According to DFT-PBEsol, FePd2Au (P4/mmm) (spins up-up-down) has a net magnetic moment of 0.29 μB/atom.

According to r2SCAN+rVV10, CdMoF6 (R-3) (+1.6% biaxial strain in the (0001) plane, other dimensions held) has a net magnetic moment of 0.25 μB/atom.

According to rMS-RPBEl, Ce2MoO6 (I-42m) has a net magnetic moment of 0.22 μB/atom.

As measured, FePd3 (Pm-3m) has a saturation moment per atom of 1.1 μB (magnetic induction). According to rVV10, FePd3 (P4/mmm) has a net magnetic moment of 0.00 μB/atom.

At the DFT-PBEsol level, Mo2CrNiN (P4/mmm) (on the lattice of Mo2CrPtN) shows a net magnetic moment of 0.12 μB/atom.

According to DFT (LDA), Fe2Ir3 (C2/m) (spins up-up-down) has a net magnetic moment of 0.15 μB/atom.

According to DFT-PBEsol, Ti3Co5 (Cmmm) has a net magnetic moment of 0.07 μB/atom.

According to HSE03, WCr2PtC (P4/mmm) (on the lattice of WCr2PtN) has a net magnetic moment of 0.00 μB/atom.

At the EV93 level, Ir2Co5 (R-3m) (+2.25% biaxial strain in the (0001) plane, other dimensions held) shows a net magnetic moment of 1.43 μB/atom.

At the PBEsol+SOC level, PbMn2Cl6 (P-31m) shows a net magnetic moment of 1.11 μB/atom.

According to DFT (r2SCAN), Mn2ZnGa (P4/mmm) has a net magnetic moment of 1.56 μB/atom.

At the LDA+U level, MnSO4 (Cmcm) shows a net magnetic moment of 0.83 μB/atom.

At the hybrid DFT (HSE06) level, OsTlBr6 (R-3m) (-0.75% uniaxial strain along [11-20]) shows a net magnetic moment of 0.00 μB/atom.

At the hybrid DFT (HSE06) level, LaFe3O4 (Pm-3n) (on the lattice of LaAg3O4) shows a net magnetic moment of 1.42 μB/atom.

According to DFT-PBEsol, CoIrF6 (P-3) has a net magnetic moment of 0.33 μB/atom.

According to PBEsol+SOC, Ti2ZrCo3 (P4/mmm) (on the lattice of Hf2ZrCo3) (remark: doubtful) has a net magnetic moment of 0.36 μB/atom.